| crystal | symmetry | case | observed | functional | remark | computed band gap [eV] |
|---|---|---|---|---|---|---|
| hexagonal W2MoSe6 | P-6m2, no. 187 | - | - | rev-vdW-DF2 | - | 1.0 |
| hexagonal ZnTe | P6422, no. 181 | pressure: 8 GPa | ZnTe (phase not stated) at ambient pressure: band gap = 2.26 eV (300 K, direct; zincblende and wurtzite not distinguished) | TPSSh | - | 1.4 |
| cubic KNiCl3 | Pm-3m, no. 221 | - | - | HSE06 | not the ground state; doubtful | 0.0 |
| PdPbI6 | R-3m | +1.5% biaxial strain in the (0001) plane | - | vdW-DF3-opt1 | - | 0.0 |
| Pt4NiCd | P4/mmm | - | - | PBEsol+SOC | - | 0.0 |
| trigonal Ba2In3GaO8 | P3, no. 143 | - | - | HISS | - | 3.9 |
| RbK2Cu3As2 | R-3m | - | - | HSE06 | - | 2.0 |
| thortveitite-type In2Si2O7 | - | biaxial ε∥ = -1.5%, (010) plane | - | HSE06 | - | 4.8 |
| rhombohedral Mg3Al2O6 | R3m, no. 160 | - | - | GW (G0W0 from HSE06) | - | 6.5 |
| tetragonal PbS | I4/mmm, no. 139 | - | PbS (Fm-3m): band gap = 0.41 eV (powder, diffuse reflectance) | HSE06 | - | 0.7 |
| tetragonal PbZnSTe | I-4m2, no. 119 | - | - | r2SCAN+rVV10 | doubtful: the gap is so narrow that the bands may be crossed or inverted | 0.1 |
| orthorhombic CaMn2C2 | Fddd, no. 70 | ferromagnetic (010) planes stacked antiferromagnetically | - | v2-sregTM | - | 0.0 |
| tetragonal PtCo3Al4 | P4/mmm, no. 123 | uniaxial [110] strain of +0.75% | - | LDA | - | 0.0 |
| monoclinic Mg2Ta2O7 | C2/m, no. 12 | uniaxial [100] strain of -1.5% | - | HSE06 | - | 5.4 |
| orthorhombic Zr2N2Te | Immm, no. 71 | - | - | HSE06 | - | 1.1 |
| monoclinic AuCuSnTe3 | P21/m, no. 11 | - | - | HSE06 | - | 0.0 |
| rhombohedral Cd5Zn2Se2Te5 | R3m, no. 160 | uniaxial [0001] strain of +2.4% | - | PBEsol | doubtful: the gap is so narrow that the bands may be crossed or inverted | 0.1 |
| monoclinic Ti2NbTe4 | C2/m, no. 12 | - | - | AM05 | - | 0.0 |
| tetragonal Nb4TaC4 | I4/m, no. 87 | - | - | PBEsol+DMFT | - | 0.0 |
| NiAg6Al | P4/mmm | - | - | MN12-SX | - | 0.0 |
| rhombohedral Cd2InBiO6 | R3, no. 146 | - | - | r2SCAN | - | 0.4 |
| orthorhombic Mn3Al3SiGe2 | Fmm2, no. 42 | - | - | HSE06 | - | 1.9 |
| orthorhombic Cl | Cmce, no. 64 | +2.25% uniaxial deformation along [100], cell otherwise fixed | - | QSGW | doubtful: the step to a band edge, which was taken from another method's bands, may not hold here | 7.5 |
| monoclinic HfTiZr2O2 | Cm, no. 8 | - | - | HSE06 | - | 0.0 |